{"compound": "1:2 ordered perovskite barium magnesium niobate", "method": "r²SCAN", "bulk modulus [GPa]": 142}
{"compound": "PbMg2GeN4", "space_group": "Pmn21", "method": "r²SCAN", "bulk modulus [GPa]": 135}
{"compound": "2H-copper scandium oxide", "method": "r²SCAN", "bulk modulus [GPa]": 150}
{"compound": "orthorhombic GaHo2Se", "space_group": "Cmcm, no. 63", "method": "r²SCAN", "bulk modulus [GPa]": 82}
{"compound": "monoclinic FeGe (iron germanide)", "space_group": "C2/m, no. 12", "measured": "FeGe (cubic B20, P213): bulk modulus = 135 GPa (230 K, high-pressure synchrotron powder diffraction)", "method": "r²SCAN", "bulk modulus [GPa]": 110}
{"compound": "rhombohedral S2TeY4", "space_group": "R-3m, no. 166", "method": "r2SCAN+rVV10", "bulk modulus [GPa]": 74}
{"compound": "hexagonal Al3CTa5", "space_group": "P6_3/mcm, no. 193", "method": "r²SCAN", "bulk modulus [GPa]": 198}
{"compound": "Ti3Co2Zn3", "space_group": "R-3m", "method": "r²SCAN", "bulk modulus [GPa]": 129}
{"compound": "D03 Fe3Co", "space_group": "Fm-3m", "method": "r²SCAN", "bulk modulus [GPa]": 203}
{"compound": "CaNb2O6", "space_group": "P21/c", "method": "r²SCAN", "bulk modulus [GPa]": 129}
{"compound": "rhombohedral Cl12Sc7", "space_group": "R3, no. 146", "method": "r²SCAN", "bulk modulus [GPa]": 33}
{"compound": "orthorhombic Pd4Si2Sr", "space_group": "Cmmm, no. 65", "method": "r²SCAN", "bulk modulus [GPa]": 110}
{"compound": "tetragonal Be4CdTe5", "space_group": "I-4m2, no. 119", "method": "r²SCAN", "bulk modulus [GPa]": 55}
{"compound": "tetragonal Ni2O6Sr3", "space_group": "I4/mmm, no. 139", "method": "r²SCAN", "bulk modulus [GPa]": 124}
{"compound": "monoclinic Cr2CsSe4", "space_group": "P2/m, no. 10", "method": "r²SCAN", "bulk modulus [GPa]": 34}
{"compound": "orthorhombic Cs2MnSnTe4", "space_group": "Fddd, no. 70", "method": "r2SCAN+rVV10", "bulk modulus [GPa]": 14}
{"compound": "hexagonal Ca3Ge2In3Pt", "space_group": "P-62m, no. 189", "method": "r²SCAN", "bulk modulus [GPa]": 67}
{"compound": "η-OZn3Zr3", "method": "r2SCAN+rVV10", "bulk modulus [GPa]": 138}
{"compound": "cubic Mg4SeTe3", "space_group": "P-43m, no. 215", "method": "r2SCAN+rVV10", "bulk modulus [GPa]": 41}
{"compound": "hexagonal AgLa3S7Si", "space_group": "P6_3, no. 173", "method": "r²SCAN", "bulk modulus [GPa]": 67}
{"compound": "hexagonal AuSiY", "space_group": "P6_3/mmc, no. 194", "method": "r²SCAN", "bulk modulus [GPa]": 107}
{"compound": "tetragonal CaGaN", "space_group": "P4/nmm, no. 129", "method": "r2SCAN+rVV10", "bulk modulus [GPa]": 87}
{"compound": "InAlSeS2", "space_group": "Cc", "method": "r²SCAN", "bulk modulus [GPa]": 31}
{"compound": "monoclinic niobium ditelluride", "space_group": "C2/m, no. 12", "method": "r2SCAN+rVV10", "bulk modulus [GPa]": 41}
{"compound": "orthorhombic Ge4LiLu4", "space_group": "Pnma, no. 62", "method": "r²SCAN", "bulk modulus [GPa]": 80}
{"compound": "monoclinic ScSe2", "space_group": "C2/m, no. 12", "method": "r²SCAN", "bulk modulus [GPa]": 44}
{"compound": "MgNi3Si2", "space_group": "P63/mmc", "method": "PBEsol", "bulk modulus [GPa]": 139}
{"compound": "Fe4GaAl3", "space_group": "P4/mmm", "method": "r²SCAN", "bulk modulus [GPa]": 142}
{"compound": "monoclinic P2Se6Sr2", "space_group": "P2_1/c, no. 14", "method": "r²SCAN", "bulk modulus [GPa]": 30}
{"compound": "cubic Al2Ca3O12Si3", "space_group": "Ia-3d, no. 230", "measured": "bulk modulus = 166.6 GPa (grossular garnet, 300 K, isothermal, from adiabatic modulus)", "method": "r2SCAN+rVV10", "bulk modulus [GPa]": 175}
{"compound": "MgZr4O9", "space_group": "C2/m", "method": "r²SCAN", "bulk modulus [GPa]": 171}
{"compound": "hexagonal RuSiZr", "space_group": "P-62m, no. 189", "method": "r²SCAN", "bulk modulus [GPa]": 203}